Ag2MgSiS4 in #121 by DFT (LDA) -> Voigt–Reuss–Hill shear modulus 18.88 GPa, Hill Young's modulus EH 52.26 GPa, single-crystal elastic constant C11 92.16 GPa, single-crystal elastic constant C12 68.32 GPa, single-crystal elastic constant C13 66.34 GPa
Ni2LuCaAs2 in #164 by PET-OMat-S (machine-learned potential) -> Voigt–Reuss–Hill shear modulus 42.00 GPa, Hill Young's modulus EH 108.6 GPa, single-crystal elastic constant C11 175.0 GPa, single-crystal elastic constant C12 91.96 GPa, single-crystal elastic constant C13 45.45 GPa, single-crystal elastic constant C33 111.1 GPa
Mg2AsN3 in #36 by PET-MAD-S 1.6 (machine-learned potential) -> Voigt–Reuss–Hill shear modulus 77.42 GPa, Hill Young's modulus EH 195.0 GPa, Poisson's ratio (Voigt–Reuss–Hill average) 0.259, longitudinal acoustic velocity (polycrystalline average) 7.895 km s⁻¹, S-wave velocity of the polycrystalline material 4.502 km s⁻¹, Debye temperature ΘD from the average sound velocity 650.8 K
V2InN in P63/mmc by MACE-MPA-0 (machine-learned potential) -> Voigt–Reuss–Hill shear modulus 51.38 GPa, Hill Young's modulus EH 133.5 GPa, single-crystal elastic constant C11 180.0 GPa, single-crystal elastic constant C12 51.87 GPa, single-crystal elastic constant C13 73.31 GPa, single-crystal elastic constant C33 266.1 GPa
ordered SbTeSe0.5S0.5 in #2 by PET-OMAD-S+D3(BJ) (machine-learned potential) -> Voigt–Reuss–Hill shear modulus 14.42 GPa, Hill Young's modulus EH 38.61 GPa, largest normal-mode wavenumber at the simulation cell's Brillouin-zone center 286.5 cm^-1, Poisson's ratio (Voigt–Reuss–Hill average) 0.339, longitudinal acoustic velocity (polycrystalline average) 3.015 km s⁻¹, S-wave velocity of the polycrystalline material 1.488 km s⁻¹
PdCa2H4 in #139 by PET-MAD-S 1.6 (machine-learned potential) -> Voigt–Reuss–Hill shear modulus 29.53 GPa, Hill Young's modulus EH 73.16 GPa, single-crystal elastic constant C11 98.06 GPa, single-crystal elastic constant C12 16.87 GPa, single-crystal elastic constant C13 23.64 GPa, single-crystal elastic constant C33 95.72 GPa
TaKO3 in #221, initial space group P4mm by PET-OMAD-S (machine-learned potential) -> Voigt–Reuss–Hill shear modulus 119.9 GPa, Hill Young's modulus EH 297.9 GPa, single-crystal elastic constant C11 428.9 GPa, single-crystal elastic constant C12 74.64 GPa, single-crystal elastic constant C44 91.88 GPa, total-energy difference E − E_Pm-3m 0.00 meV/atom [observed: shear modulus = 124 GPa, Young's modulus = 316 GPa, C11 = 434.4 GPa (cubic perovskite, single crystal, Brillouin scattering), C12 = 103 GPa (cubic, single crystal, 298 K), C44 = 99 GPa (cubic perovskite, single crystal, Brillouin scattering)]
AlCrF6 in #148 by DFT-PBEsol -> Voigt–Reuss–Hill shear modulus 50.93 GPa, Hill Young's modulus EH 105.9 GPa, single-crystal elastic constant C11 93.31 GPa, single-crystal elastic constant C12 -27.89 GPa, single-crystal elastic constant C13 32.19 GPa, single-crystal elastic constant C33 136.5 GPa
Mg4LaSi3 in P4/mmm by PET-MAD-S 1.6 (machine-learned potential) -> Voigt–Reuss–Hill shear modulus 42.92 GPa, Hill Young's modulus EH 104.9 GPa, single-crystal elastic constant C11 128.3 GPa, single-crystal elastic constant C12 31.74 GPa, single-crystal elastic constant C13 34.71 GPa, single-crystal elastic constant C33 107.9 GPa
InLiCs2F6 in #164 by DFT-PBEsol -> Voigt–Reuss–Hill shear modulus 8.67 GPa, Hill Young's modulus EH 23.14 GPa, single-crystal elastic constant C11 38.35 GPa, single-crystal elastic constant C12 16.23 GPa, single-crystal elastic constant C13 8.61 GPa
Cu3Pt2Co in #63 by MACE-MPA-0 (machine-learned potential) -> Voigt–Reuss–Hill shear modulus 61.78 GPa, Hill Young's modulus EH 165.9 GPa, largest normal-mode wavenumber at the simulation cell's Brillouin-zone center 218.8 cm^-1, CoCu–PtCu mixing energy (P63/mmc endmembers as reference) 6.693 meV/atom, Poisson's ratio (Voigt–Reuss–Hill average) 0.343, longitudinal acoustic velocity (polycrystalline average) 4.386 km s⁻¹
In3Hg2Li3Te8 in #81 by SevenNet-l3i5 (machine-learned potential) -> Voigt–Reuss–Hill shear modulus 11.27 GPa, Hill Young's modulus EH 29.52 GPa, single-crystal elastic constant C11 34.61 GPa, single-crystal elastic constant C12 20.69 GPa, single-crystal elastic constant C13 21.37 GPa, single-crystal elastic constant C33 36.68 GPa
InNaRbKF6 in #216 by LDA+SOC -> Voigt–Reuss–Hill shear modulus 26.96 GPa, Hill Young's modulus EH 69.20 GPa, largest normal-mode wavenumber at the simulation cell's Brillouin-zone center 541.9 cm^-1, Poisson's ratio (Voigt–Reuss–Hill average) 0.283, longitudinal acoustic velocity (polycrystalline average) 4.609 km s⁻¹, S-wave velocity of the polycrystalline material 2.534 km s⁻¹
AlGa2Zr in #123 by PET-MAD-S 1.6 (machine-learned potential) -> Voigt–Reuss–Hill shear modulus 37.71 GPa, Hill Young's modulus EH 97.38 GPa, single-crystal elastic constant C11 107.8 GPa, single-crystal elastic constant C12 61.54 GPa, single-crystal elastic constant C13 62.32 GPa, single-crystal elastic constant C33 111.5 GPa
NiIrZrCd in #216 by SevenNet-l3i5 (machine-learned potential) -> Voigt–Reuss–Hill shear modulus 31.83 GPa, Hill Young's modulus EH 89.57 GPa, single-crystal elastic constant C11 182.4 GPa, single-crystal elastic constant C12 149.3 GPa, single-crystal elastic constant C44 49.18 GPa, Poisson's ratio (Voigt–Reuss–Hill average) 0.407
ScTiCu4ZnAl in P4/mmm by PET-OMAD-S (machine-learned potential) -> Voigt–Reuss–Hill shear modulus 47.62 GPa, Hill Young's modulus EH 125.9 GPa, single-crystal elastic constant C11 208.2 GPa, single-crystal elastic constant C12 43.16 GPa, single-crystal elastic constant C13 103.1 GPa, single-crystal elastic constant C33 147.5 GPa
Co2ZrBSi in #107 by SevenNet-l3i5 (machine-learned potential) -> Voigt–Reuss–Hill shear modulus 80.01 GPa, Hill Young's modulus EH 213.3 GPa, single-crystal elastic constant C11 325.6 GPa, single-crystal elastic constant C12 184.0 GPa, single-crystal elastic constant C13 167.7 GPa, single-crystal elastic constant C33 248.6 GPa
ordered Mg0.5Cd0.25Zn0.25S in #115 by DFT-PBEsol -> Voigt–Reuss–Hill shear modulus 20.46 GPa, Hill Young's modulus EH 55.38 GPa, single-crystal elastic constant C11 98.36 GPa, single-crystal elastic constant C12 35.44 GPa, single-crystal elastic constant C13 55.09 GPa
ordered Mn2FeSi0.5Ge2.5 in #71 by SevenNet-0 (machine-learned potential) -> Voigt–Reuss–Hill shear modulus 40.19 GPa, Hill Young's modulus EH 109.6 GPa, largest normal-mode wavenumber at the simulation cell's Brillouin-zone center 316.5 cm^-1, Mn2FeGe3–Mn2FeSi3 mixing energy (Cmmm endmembers as reference) 5.677 meV/atom, Poisson's ratio (Voigt–Reuss–Hill average) 0.363, longitudinal acoustic velocity (polycrystalline average) 5.272 km s⁻¹
Rb2GeF4Br2 in #139 by PET-MAD-S 1.6+D3(BJ) (machine-learned potential) -> Voigt–Reuss–Hill shear modulus 3.95 GPa, Hill Young's modulus EH 11.11 GPa, single-crystal elastic constant C11 37.39 GPa, single-crystal elastic constant C12 8.77 GPa, single-crystal elastic constant C13 13.08 GPa, single-crystal elastic constant C33 31.16 GPa
ordered Cd0.5Zn0.5CuO2 in #111 by DFT-HSE06 -> Voigt–Reuss–Hill shear modulus 44.78 GPa, Hill Young's modulus EH 119.2 GPa, largest normal-mode wavenumber at the simulation cell's Brillouin-zone center 616.7 cm^-1, largest local spin magnetic moment μ_spin 0.743 Bohr magnetons, Poisson's ratio (Voigt–Reuss–Hill average) 0.331, longitudinal acoustic velocity (polycrystalline average) 5.222 km s⁻¹
Al4P3N in P-43m by PET-MAD-S 1.6 (machine-learned potential) -> Voigt–Reuss–Hill shear modulus 62.24 GPa, Hill Young's modulus EH 155.6 GPa, largest normal-mode wavenumber at the simulation cell's Brillouin-zone center 519.2 cm^-1, AlP–AlN mixing energy (F-43m endmembers as reference) 196.2 meV/atom, Poisson's ratio (Voigt–Reuss–Hill average) 0.250, empirically predicted hardness HV 9.398 GPa
MoTa3GeP3 in #38 by PET-OMAD-S (machine-learned potential) -> Voigt–Reuss–Hill shear modulus 107.7 GPa, Hill Young's modulus EH 272.4 GPa, Poisson's ratio (Voigt–Reuss–Hill average) 0.265, longitudinal acoustic velocity (polycrystalline average) 5.593 km s⁻¹, S-wave velocity of the polycrystalline material 3.162 km s⁻¹, Debye temperature ΘD from the average sound velocity 419.9 K
GaPt7 in #225 by PET-OMat-S (machine-learned potential) -> Voigt–Reuss–Hill shear modulus 40.90 GPa, Hill Young's modulus EH 115.7 GPa, single-crystal elastic constant C11 256.3 GPa, single-crystal elastic constant C12 210.0 GPa, single-crystal elastic constant C44 59.89 GPa, Poisson's ratio (Voigt–Reuss–Hill average) 0.414
NiRu3Co4 in C222 by PET-OMat-S (machine-learned potential) -> Voigt–Reuss–Hill shear modulus 116.3 GPa, Hill Young's modulus EH 285.8 GPa, Poisson's ratio (Voigt–Reuss–Hill average) 0.229, longitudinal acoustic velocity (polycrystalline average) 5.631 km s⁻¹, S-wave velocity of the polycrystalline material 3.339 km s⁻¹, Debye temperature ΘD from the average sound velocity 482.3 K
Fe3CoNi2 in Pmmm by MEAM (force field) -> Voigt–Reuss–Hill shear modulus 61.17 GPa, Hill Young's modulus EH 165.9 GPa, Poisson's ratio (Voigt–Reuss–Hill average) 0.356, longitudinal acoustic velocity (polycrystalline average) 5.761 km s⁻¹, S-wave velocity of the polycrystalline material 2.720 km s⁻¹, Debye temperature ΘD from the average sound velocity 403.6 K
LuLaO3 in #187 by PET-MAD-S 1.6 (machine-learned potential) -> Voigt–Reuss–Hill shear modulus 38.50 GPa, Hill Young's modulus EH 102.4 GPa, single-crystal elastic constant C11 136.4 GPa, single-crystal elastic constant C12 87.28 GPa, single-crystal elastic constant C13 43.94 GPa, single-crystal elastic constant C33 306.8 GPa
CaBa2Na3P2Sb in #38 by MACE-MPA-0 (machine-learned potential) -> Voigt–Reuss–Hill shear modulus 21.63 GPa, Hill Young's modulus EH 53.35 GPa, largest normal-mode wavenumber at the simulation cell's Brillouin-zone center 210.0 cm^-1, Na3Ba3P2Sb–Na3Ca3P2Sb mixing energy (P-62m endmembers as reference) 6.135 meV/atom, Poisson's ratio (Voigt–Reuss–Hill average) 0.234, longitudinal acoustic velocity (polycrystalline average) 4.123 km s⁻¹
HfTi2CN2 in #139 by PET-OMAD-S (machine-learned potential) -> Voigt–Reuss–Hill shear modulus 167.3 GPa, Hill Young's modulus EH 412.2 GPa, single-crystal elastic constant C11 463.3 GPa, single-crystal elastic constant C12 182.4 GPa, single-crystal elastic constant C13 103.4 GPa, single-crystal elastic constant C33 604.6 GPa
Al5Ti3 in #42 by MACE-MPA-0 (machine-learned potential) -> Voigt–Reuss–Hill shear modulus 41.19 GPa, Hill Young's modulus EH 110.3 GPa, Poisson's ratio (Voigt–Reuss–Hill average) 0.339, longitudinal acoustic velocity (polycrystalline average) 6.935 km s⁻¹, S-wave velocity of the polycrystalline material 3.424 km s⁻¹, Debye temperature ΘD from the average sound velocity 449.9 K
Rb2CaThS4 in P2/m by MACE-MPA-0 (machine-learned potential) -> Voigt–Reuss–Hill shear modulus 20.31 GPa, Hill Young's modulus EH 50.96 GPa, Poisson's ratio (Voigt–Reuss–Hill average) 0.255, longitudinal acoustic velocity (polycrystalline average) 3.946 km s⁻¹, S-wave velocity of the polycrystalline material 2.264 km s⁻¹, Debye temperature ΘD from the average sound velocity 241.2 K
MgCaSrTe3 in #15 by PET-OMat-S (machine-learned potential) -> Voigt–Reuss–Hill shear modulus 21.66 GPa, Hill Young's modulus EH 54.41 GPa, Poisson's ratio (Voigt–Reuss–Hill average) 0.256, longitudinal acoustic velocity (polycrystalline average) 3.808 km s⁻¹, S-wave velocity of the polycrystalline material 2.181 km s⁻¹, Debye temperature ΘD from the average sound velocity 226.1 K